Calculated properties

Q: What does DFT (r2SCAN) give for tetragonal Ga3AlAu2Cu2Ta16 (I422, No. 97) (P = 3 GPa)?
A: The length of lattice vector a is 8.912 Å, the cell parameter along the c axis is 10.12 Å, the density is 15.09 g/cm3, the avg. NN distance rNN is 2.601 Å, the minimum first-shell coordination distance d_min of Al is 2.505 Å and the longest center-to-vertex distance in the Al coordination polyhedron is 2.683 Å.

Task: estimate the DFT (r2SCAN) result for orthorhombic ZrGeSiN4 (Imma, No. 74) (+0.5% biaxial strain parallel to (001)).
Answer: V/N 10.8 A^3/atom

Q: What does MACE-MPA-0 (machine-learned potential) give for tetragonal PbO2 (I41/amd, No. 141)?
A: The ΔHf is -0.94 eV per atom.
As measured, PbO2 (tetragonal, P42/mnm) has a formation enthalpy of -277 kJ/mol.

Q: What does DFT-PBEsol give for rhombohedral Ga2B5N6P (R3m, No. 160)?
A: The V/N is 8.2 A^3/atom.

Task: estimate the AM05 result for tetragonal Al7N2P5 (I-4m2, No. 119) (remark: doubtful: it includes the strain energy of another functional's geometry).
Answer: ΔHf -0.56 eV per atom

Q: What does DFT (r2SCAN) give for Nb5Mo3 (P4/mmm) (-2.4% uniaxial strain along [001])?
A: The N(E) within ~0.2 eV of EF is 0.800 states/eV per atom, the strain energy Es is 9.506 meV/atom and the uniaxial stress (tension positive) is -7.134 GPa.

Q: What does PET-MAD-S 1.6 (machine-learned potential) give for orthorhombic PtLa2 (Pnma, No. 62)?
A: The lowest zone-centre optic mode frequency (negative when imaginary) is 37.11 cm-1.

Task: estimate the MACE-MPA-0 (machine-learned potential) result for orthorhombic Bi2S3 (Pccn, No. 56).
Answer: V/N 29.8 A^3/atom
Experiment gives Bi2S3 (Pnma) a volume of 24.91 Å³/atom (diffraction).

Q: What does DFT (r2SCAN) give for hexagonal GaTi4SiC2 (P-6m2, No. 187)?
A: The N(E) within ~0.2 eV of EF is 0.344 states/eV per atom.

Task: estimate the hybrid DFT (HSE06) result for triclinic Zn2Si2PSb2As (P1, No. 1) (P1 ordering, 50% unlike pairs).
Answer: ΔHf -0.13 eV per atom

Task: estimate the LDA+SOC result for hexagonal WSi2 (P6222, No. 180) (uniaxial [1-100] strain of +1.6%).
Answer: computed energy gap 0.00 eV
Experimentally, WSi2 (hexagonal, P6222) has a band gap of 0.4 eV (film, thermal gap from intrinsic region above 800 K, metastable phase, sheet resistivity vs temperature).

Q: What does r2SCAN+rVV10 give for cinnabar (HgS) (P3221) (-1.5% biaxial strain in the (11-20) plane)?
A: The computed direct gap Eg,dir is 1.875 eV.
In the lab, unstrained HgS (red HgS, P3121) shows a band gap of 2.1 eV.

Q: What does DFT-PBEsol give for tetragonal TiSiP (P4/nmm, No. 129) (uniaxial [110] strain of +0.5%)?
A: The N(E) within ~0.2 eV of EF is 0.356 states/eV per atom, the strain energy Es is 0.356 meV/atom and the uniaxial stress (tension positive) is 1.686 GPa.

Task: estimate the SCC-DFTB+LJ (tight binding) result for monoclinic C28H16S2 (P21/c, No. 14).
Answer: computed energy gap 2.17 eV

Task: estimate the r2SCAN-L result for cubic CoMn2Ge (F-43m, No. 216) (remark: doubtful).
Answer: ΔHf -0.16 eV per atom

Q: What does rev-vdW-DF2 give for trigonal Ti2HfS2Se4 (P3m1, No. 156) (remark: without LO-TO splitting)?
A: The highest phonon wavenumber at q = 0 (without LO–TO splitting) is 330 cm-1.

Q: What does MACE-MPA-0 (machine-learned potential) give for trigonal CdHgMg2Te4 (P3m1, No. 156)?
A: The V/N is 35.8 A^3/atom.

Task: estimate the vdW-DF2 result for spinel Ni2GeO4.
Answer: net spin moment 0.57 Bohr magnetons per atom

Q: What does DFT-PBEsol give for cubic MnRbC3N3 (Fm-3m, No. 225) (with the lattice vectors of CsMnC3N3)?
A: The net spin moment is 0.12 Bohr magnetons per atom.

Task: estimate the hybrid DFT (HSE06) result for cubic Nb4NaK3O12 (Im-3m, No. 229).
Answer: computed energy gap 2.89 eV

Q: What does PET-OMat-S (machine-learned potential) give for monoclinic Cd3SnS4 (Pm, No. 6) (remark: without LO-TO splitting)?
A: The highest phonon wavenumber at q = 0 (without LO–TO splitting) is 285 cm-1.

Q: What does WC give for rhombohedral GaAlZr12O2 (R-3, No. 148) (+1.5% biaxial strain parallel to (0001))?
A: The computed energy gap is 0.00 eV.

Q: What does hybrid DFT (HSE06) give for tetragonal Ni2Rh4Ti2B (I4/mmm, No. 139)?
A: The V/N is 12.5 A^3/atom.

Q: What does DFT-PBEsol give for Co2Pt (P-3m1) (-1% biaxial strain in the (0001) plane)?
A: The net spin moment is 1.21 Bohr magnetons per atom.

Q: What does hybrid DFT (HSE06) give for Nb3PtS6Se2 (P3m1) (remark: doubtful: it includes the strain energy of another functional's geometry)?
A: The ΔHf is -0.89 eV per atom.

Task: estimate the DFT (r2SCAN) result for orthorhombic ZrCdAg2SSe3 (Amm2, No. 38).
Answer: V/N 27.3 A^3/atom

Q: What does DFT-PBEsol give for CoPt2 (Immm) (spins up-down-up-down)?
A: The N(E) within ~0.4 eV of EF is 1.337 states/eV per atom, the largest on-site spin moment is 1.829 μ_B and the E − E(parallel-spin start) is 63.67 meV per Co atom.

Q: What does DFT-PBEsol give for Ta4VFe5 (P4/mmm)?
A: The bulk elastic modulus is 238 GPa.

Q: What does r2SCAN+SOC give for orthorhombic Y8C2BiAs3 (Amm2, No. 38)?
A: The N(E) within ~0.4 eV of EF is 0.665 states/eV per atom.

Task: estimate the DFT (r2SCAN) result for Ba3SrPb2O8 (Amm2) (on the lattice of Ba3SrSn2O8).
Answer: electron effective mass m* 0.43 m_e

Q: What does DFT (r2SCAN) give for cubic TlAg7 (Fm-3m, No. 225)?
A: The ΔHf is 0.05 eV per atom.

Q: What does mTASK give for Hg2SnSiP4 (Aem2)?
A: The computed energy gap is 0.75 eV.